First-principles data

compound  space group  system  method  remark  V/N [Å3/atom]  measured
Al3InN3Sb  No. 8  -  HSE06  -  16  -
ZrPo  No. 194  +1% [1-100] uniaxial strain  PBEsol  -  25  unstrained ZrPo (P63/mmc): volume = 24.30 Å³/atom (diffraction)
PbAuPdZr  No. 216  -  SCAN  -  20  -
Ce2GeCl2  No. 164  under an applied pressure of 4 GPa  r2SCAN+D3(BJ)  -  25  -
CrMo4Si3  No. 140  -1% (100) biaxial strain  r²SCAN  -  14  -
ordered MgTe0.2Se0.8  No. 71  +1% (100) biaxial strain  HSE06  -  22  -
Lu3SbO3  C2/m  -  PBEsol  -  17  -
Al2Cu4Ni  No. 166  -  r2SCAN+rVV10  -  12  -
PbSnCs2Se6  No. 1  -1% (001) biaxial strain  HSE06  doubtful: it relaxed to a cell whose proportions differ from the given one's by over 8%  38  -
Al3GaP2As2  No. 38  -2.4% (010) biaxial strain  PET-OMat-S (machine-learned potential)  -  21  -
Mn2STe  Pmc21  -  vdW-DF-C09  -  26  -
ordered PbS0.2Se0.8  No. 12  -  GFN1-xTB (tight binding)  -  25  -
C2N4O4S3  No. 15  -1% (001) biaxial strain  r2SCAN+D3(BJ)  -  15  unstrained C2N4O4S3 (C2/c): volume = 15.61 Å³/atom (293 K, diffraction)
Mo3Se4Te2  No. 156  -  CHGNet 0.3.0+D3(BJ) (machine-learned potential)  -  21  -
Pb2ZrO2Se2  I4/mmm  -  r²SCAN  -  21  -
In4AsSb3  I-42m  -  SOGGA  -  33  -
YTeS  No. 8  -  HSE06  -  29  -
Mo3NbCN3  No. 156  -  PBEsol  -  10  -
SnHfS4  No. 12  -  r2SCAN+D3(BJ)  -  23  -
InGa3As3P  R3m  -  GFN1-xTB (tight binding)  -  24  -
SnHgLi2S2Te2  No. 42  -  r²SCAN  -  28  -
B-type yttrium oxide  -  under an applied pressure of 20 GPa  PBEsol  -  12  Y2O3 (Ia-3) at ambient pressure: volume = 14.81 Å³/atom (diffraction)
monoclinic lanthanum tantalate  -  -  r²SCAN  -  14  volume = 13.58 Å³/atom (diffraction)
NbTaCs6Po8  No. 215  -  r²SCAN  -  52  -